DFT results

formula & symmetry & system & theory & remark & result & experimental value \\
\hline
C5H8Te3 & C2/c, no. 15 & - & HSE06+D3 & - & cell volume per atom 15.8 Å³/atom & - \\
Fe3Pt & P2/m & on the lattice of Fe3Ni & rev-vdW-DF2 & - & DOS near EF (about ±0.2 eV) 1.044 states/eV per atom; Fermi-surface average of vF 3.100 10⁵ m/s; spin polarisation in the vicinity of the Fermi level -11.10 %; maximum site-projected spin moment 2.416 μB & unstrained Fe3Pt (Cu3Au type, Pm-3m): ordered moment 2.7 μB (for Fe, 4.2 K, atomically ordered) \\
CoNiCu3 & Cm, no. 8 & - & PBEsol & - & magnetization M 0.42 Bohr magnetons per atom & - \\
RuWO5 & C2/c, no. 15 & - & PBEsol+DMFT & - & largest persistent d-electron local moment in the paramagnet 0.116 μB; largest instantaneous d-shell magnetic moment 1.342 μB; quasiparticle mass enhancement 1.111 & - \\
Nb2SnReSe8 & Cm, no. 8 & - & r2SCAN+rVV10 & - & lattice constant a 13.04 angstrom; lattice parameter b 3.444 angstrom; unit cell dimension c 12.35 angstrom; theoretical density 6.819 g/cc; mean NN distance 2.577 angstrom; ∠(a, c) of the conventional cell 99.83 deg & - \\
Cd2WVN4 & P-6m2 & on the lattice of Cd2WMoN4 & PBEsol & - & magnetization M 0.07 Bohr magnetons per atom & - \\
TiV4W & F-43m, no. 216 & - & PBEsol & - & lattice constant a 6.951 angstrom; theoretical density 8.613 g/cc; mean NN distance 2.597 angstrom & - \\
LiFeBr2I2 & C2 & +1.5% biaxial strain in the (001) plane & WC & - & maximum site-projected spin moment 3.530 μB & - \\
In3GaP2Sb2 & Pm, no. 6 & - & HSE06 & - & DOS near EF (about ±0.2 eV) 0.038 states/eV per atom & - \\
CdHgSSe & Ima2, no. 46 & - & Stillinger-Weber (force field) & - & cell volume per atom 26.4 Å³/atom & - \\
ScSnF5 & Immm, no. 71 & - & PBEsol & - & formation energy per atom -3.19 eV/atom & - \\
C24H22N2O4 & P-1, no. 2 & 1.5 GPa & PET-OMat-S+D3(BJ) (machine-learned potential) & without LO-TO splitting & highest Γ-point phonon frequency 3210 cm⁻¹ & - \\
CoGeO3 & Cmcm, no. 63 & - & r²SCAN & not the ground state & theoretical density 6.324 g/cc; mean NN distance 1.923 angstrom; lattice constant a 2.840 angstrom; lattice parameter b 9.570 angstrom; unit cell dimension c 6.938 angstrom; average Co-site bond length (8 nearest neighbors) 2.283 angstrom & - \\
Rh5Fe & P4/mmm, no. 123 & 15 GPa & PBEsol+DMFT & not the ground state & largest persistent d-electron local moment in the paramagnet 1.560 μB; largest instantaneous d-shell magnetic moment 2.321 μB; quasiparticle mass enhancement 1.907 & - \\
wurtz-stannite Cu2CdSiS4 & - & 2.5 GPa & PBEsol & - & E_onset (α = 10 μm⁻¹) 2.747 eV; spectral reflectance at 589 nm 27.43 %; index of refraction n for 589 nm light 3.193; optical constant k at λ = 589 nm 0.138; index of refraction n for 193 nm light 2.316; optical constant k at λ = 193 nm 1.699 & - \\
RbGaTe2 & Ama2, no. 40 & - & HSE06 & - & electron band mass 0.71 m_0 & - \\
PtNi4Zn & Cmmm, no. 65 & moments aligned ferromagnetically & PBEsol & - & DOS near EF (about ±0.2 eV) 1.274 states/eV per atom; spin polarisation in the vicinity of the Fermi level -54.61 %; maximum site-projected spin moment 0.467 μB & - \\
t-ZrO2 & - & - & PBEsol & - & cell volume per atom 11.1 Å³/atom & volume 11.13 Å³/atom (diffraction) \\
PdGeSe4 & P2/m & - & r2SCAN+D3(BJ) & - & formation energy per atom -0.27 eV/atom & - \\
TiMo2CrN4 & P3m1, no. 156 & - & PBEsol & - & DOS near EF (about ±0.2 eV) 0.469 states/eV per atom & - \\
ordered ZrI2.5Br0.5 & Amm2, no. 38 & - & PET-OMat-S+D3(BJ) (machine-learned potential) & without LO-TO splitting & highest Γ-point phonon frequency 219 cm⁻¹ & - \\
ZrIr2Au & P4/mmm, no. 123 & +2% strain applied along the [001] axis & r²SCAN & - & cell volume per atom 16.3 Å³/atom & - \\
La2NiAlO6 & R-3 & spins alternating (10-11) planes & HSE06 & - & maximum site-projected spin moment 0.913 μB & - \\
ordered CdS0.4Se0.6 & I4/mmm, no. 139 & -3.6% strain applied along the [001] axis & r2SCAN+rVV10 & doubtful: the gap is so narrow that the bands may be crossed or inverted & calculated Eg 0.04 eV & - \\
B1 TbTe & - & biaxially strained by -2% in the (110) plane & MACE-MPA-0 (machine-learned potential) & - & cell volume per atom 28.9 Å³/atom & unstrained TbTe (Fm-3m): volume 28.51 Å³/atom (diffraction) \\
Ta6W5Ru & Immm, no. 71 & - & MACE-MPA-0 (machine-learned potential) & without LO-TO splitting & highest Γ-point phonon frequency 188 cm⁻¹ & - \\
BaAl2SnO6 & P4/mmm & - & LDA & doubtful: it includes the strain energy of another functional's geometry & formation energy per atom -2.59 eV/atom & - \\
VPd6In & P4/mmm, no. 123 & - & LDA & - & magnetization M 0.04 Bohr magnetons per atom & - \\
YSe5 & Cmcm, no. 63 & - & rev-vdW-DF2 & - & cell volume per atom 27.2 Å³/atom & - \\
Ba2PbTiO6 & Fm-3m & +3% biaxial strain in the (001) plane, other dimensions held & GLLB-SC & - & calculated Eg 2.64 eV & - \\
PdCrSe4 & P2/m, no. 10 & NM calculation & LDA & - & DOS near EF (about ±0.4 eV) 0.884 states/eV per atom & - \\
Hf11Ru & Immm, no. 71 & -3.6% (010) biaxial strain, out-of-plane dimension fixed & r²SCAN & - & DOS near EF (about ±0.4 eV) 0.935 states/eV per atom; mean biaxial stress (tension positive) -10.35 GPa & - \\